DFT results

Crystal & Symmetry & Case & Theory & Remark & Calculated bandgap energy [eV] & measured \\
\hline
Mg2AsI & P3m1, no. 156 & - & HSE06@PBE & - & 2.39 & - \\
orthorhombic tridymite (silicon dioxide) & C2221, no. 20 & (110) surface plane, 4.4 Å film & HSE06@PBE & - & 7.31 & bulk SiO2 (amorphous, fused silica): band gap = 9.0 eV (298 K) \\
B20 CoGe & P213 & - & HSE06 & doubtful: the step to a band edge, which was taken from another method's bands, may not hold here & 0.00 & band gap = 0 eV (metallic, no gap) \\
CdCl2 & R-3m & - & HSE06@PBE & - & 4.72 & band gap = 6.4 eV (single crystal, near-normal-incidence reflectance) \\